DFT results

O1 Zr3 [Cmmm, no. 65], (111) surface plane by r²SCAN -> surface energy 1.90 J/m²
layered lithium trititanate by r2SCAN+rVV10 -> formation energy per atom -3.12 eV per atom
Ba1 Mg2 S3 [Immm, no. 71] by r²SCAN -> mean atomic volume 23.1 Å^3/atom
Rb2WO4 [C2/m] by r2SCAN's bands fitted to HSE06's (with spin-orbit coupling) -> band gap used in the calculation (HSE06 with spin-orbit coupling) 6.17 eV
Mg2 O8 Zr3 [P63mc, no. 186], (10-13) surface plane by r²SCAN -> surface energy 1.19 J/m²
beta′-diarsenic tritelluride [P21/m, no. 11] by r2SCAN+D4 -> mean atomic volume 28.9 Å^3/atom; vs experiment: As2Te3 (C2/m): volume = 28.47 Å³/atom (diffraction)
SrPd4Ga6 [P-6m2] by r²SCAN -> magnetic moment per atom 0.00 Bohr magnetons per atom
βII-trilithium vanadate, carriers: both by HSE06 with spin-orbit coupling where it matters, over all directions -> electron band mass 16.08 m_e
Cu1 Ga1 Mg2 S4 [Pmn21, no. 31], (010) surface plane by r²SCAN -> surface energy 0.57 J/m²
Ru2 Tb5 Te2 [Cmce, no. 64] by r²SCAN -> bulk modulus B_0 68 GPa
monoclinic scandium oxide fluoride by r²SCAN -> lattice thermal conductivity along the most conductive direction at 300 K (BTE, r2SCAN) 9.39 W/(m·K)
Se2 Te1 Y2 [Immm, no. 71] by AMSET without the carriers' screening of phonons (r2SCAN's bands fitted to HSE06's, with spin-orbit coupling) -> hole mobility at 600 K (AMSET) 11 cm2/V·s, maximum p-type power factor at 600 K from AMSET 5.5 μW/(cm K²), Seebeck coefficient calculated with AMSET at 600 K and a hole concentration of 10¹⁹ cm⁻³ 357 μV/K, figure of merit zT at 600 K and optimal hole doping, using an assumed value of κ_l 0.27, AMSET-calculated p-type mobility at 600 K along the axis with the second-highest mobility 10 cm2/V·s, inverse hole lifetime due to polar phonons in the impurity-free crystal at 600 K 261.2 per ps
In7 Mg2 [C2/m, no. 12] by r²SCAN -> formation energy per atom -0.06 eV per atom
As1 Ge1 Te2 [P4/mmm, no. 123] by r2SCAN+rVV10, from the Fermi surface -> average Drude plasma frequency 7.87 eV
Pd2Cu5Ga [Pbam] by r²SCAN -> formation energy per atom -0.23 eV per atom
Al3 Fe2 [I4/mmm, no. 139] by Meep, on r2SCAN -> extinction ratio of the wire-grid polariser at a wavelength of 365 nm 33.0 dB, optical transmission through the wire-grid polarizer (WGP) at 365 nm 64 %